Computed values

## wolframite-type MnMoO$_4$
r2SCAN+U results
volume: 11.4 Å³ per atom
experimental value: MnMoO4 (C2/m): volume 14.23 Å³/atom (diffraction)

## chalcopyrite CuBS$_2$
AMSET without the carriers' screening of phonons (r2SCAN's bands fitted to HSE06's, with spin-orbit coupling) results
mobility of holes at 600 K by AMSET: 33 cm²/(V s)
peak power factor with holes at 600 K by AMSET: 38.0 μW/(cm K²)
Seebeck coefficient with 10¹⁹ holes per cm³ at 600 K by AMSET: 497 μV/K
peak figure of merit with holes at 600 K for an assumed lattice: 0.94
mobility of holes at 600 K by AMSET along the second-best axis: 33 cm²/(V s)
rate at which polar phonons scatter holes in the pure crystal at 600 K: 43.2 per ps

## NiAlTeO$_6$ (space group Pc, #7)
r2SCAN+U results
shear modulus: 104 GPa
Young's modulus: 266 GPa

## LaScSi$_3$ (space group Cmcm, #63)
DFT (r2SCAN) results
formation energy: -0.72 eV per atom

## Ba3TiTa4O15 (space group Pc)
DFT (r2SCAN) results
density: 7.50 g/cm³
energy above competing phases: 7 meV/atom
cohesive energy: 7.01 eV/atom

## ilmenite-type CuVO$_3$ (space group R$\bar{3}$, #148), temperature: 300, bands: hse06, doping: 19
Boltzmann transport at a constant relaxation time (r2SCAN's bands fitted to HSE06's, with spin-orbit coupling) results
Seebeck coefficient with 10¹⁹ holes per cm³ at 300 K from the bands alone: 628 μV/K
conductivity mass with 10¹⁹ holes per cm³ at 300 K: 4.31 mₑ
complexity factor with 10¹⁹ holes per cm³ at 300 K: 5.3
peak power factor with holes at 300 K for 10 fs: 34.7 μW/(cm K²)
peak power factor with holes at 300 K for 10 fs along the best axis: 35.7 μW/(cm K²)
ratio of the best axis's peak power factor with holes at 300 K to the worst axis's at that doping: 1.1

## AuHg (space group P6$_3$/mmc, #194)
DFT (r2SCAN) results
net magnetic moment: 0.00 μB per atom

## Mg$_4$MnTe$_4$Se (space group I$\bar{4}$, #82)
hybrid DFT (HSE06) results
highest vibration at Γ, without the longitudinal shift, in HSE06: 282 cm⁻¹
strength of the strongest infrared line in HSE06: 747 km/mol per formula unit
strength per volume of all the infrared lines in HSE06: 7.88 km/mol per Å³
share of the strongest infrared line in the strength of all, in HSE06: 30 %